* thallium barium tin telluride Tl₄BaSnTe₄ (space group P2/m, monoclinic): r2SCAN+rVV10 compression modulus 27 GPa
* ScNi2B2 (space group Cmmm): DFT-r2SCAN compression modulus 172 GPa
* intermetallic TmPt₂Sn (space group P6₃/mmc, hexagonal): DFT-PBE compression modulus 133 GPa
* KAlSi (space group P-3m1): DFT-r2SCAN compression modulus 15 GPa
* KCmPd₆ (space group Fm3̄m, cubic): DFT-r2SCAN compression modulus 108 GPa
* intermetallic HfCoSn (space group P6̄2m, hexagonal), spin-unpolarized: DFT-r2SCAN compression modulus 158 GPa
* intermetallic SrRhZn₂ (space group R3̄m, rhombohedral): DFT-r2SCAN compression modulus 69 GPa
* copper magnesium vanadium oxide CuMgVO₄ (space group Cmcm, orthorhombic): DFT-r2SCAN compression modulus 130 GPa
* CaNiIr4 (space group P-6m2): DFT-r2SCAN compression modulus 214 GPa
* orthorhombic molybdenum hemicarbide: DFT-r2SCAN compression modulus 308 GPa [measured: bulk modulus 307 GPa (by high-pressure x-ray diffraction)]
* thallium tantalum oxide TlTaO₃ (space group P4mm, tetragonal): DFT-r2SCAN compression modulus 67 GPa
* La₂CuInSe₃S₂ (space group Cmc2₁, orthorhombic): r2SCAN+rVV10 compression modulus 79 GPa
* intermetallic Ti₂WCrOs₄ (space group I4/mmm, tetragonal): DFT-r2SCAN compression modulus 286 GPa
* α-antimony(III,V) oxide: r2SCAN+rVV10 compression modulus 112 GPa [measured: bulk modulus 143 GPa (α)]
* hafnium vanadium gallium boride Hf₃V₃Ga₂B (space group P6̄2m, hexagonal): DFT-r2SCAN compression modulus 155 GPa
* BaPtSi (space group P213): DFT-r2SCAN compression modulus 81 GPa
* ordered Hf₀.₅Ti₀.₅F₄ (space group C2/c, monoclinic): r2SCAN+rVV10 compression modulus 83 GPa
* intermetallic RbPt₂CdIn (space group I4̄m2, tetragonal): DFT-r2SCAN compression modulus 72 GPa
* PdGeS (space group Cc, monoclinic): r2SCAN+rVV10 compression modulus 93 GPa
* intermetallic HfRu₉ (space group Pmma, orthorhombic): DFT-r2SCAN compression modulus 292 GPa
* K2PtIr2Te6 (space group R-3), no spin: r2SCAN+rVV10 compression modulus 40 GPa
* intermetallic Li₃Cu₂Ag₄Al₃ (space group I4/mmm, tetragonal): DFT-r2SCAN compression modulus 86 GPa
* nickel platinum germanide Ni₂PtGe (space group I4/mcm, tetragonal): DFT-r2SCAN compression modulus 209 GPa
* intermetallic Lu₂YMg₃ (space group P3̄m1, trigonal): DFT-r2SCAN compression modulus 46 GPa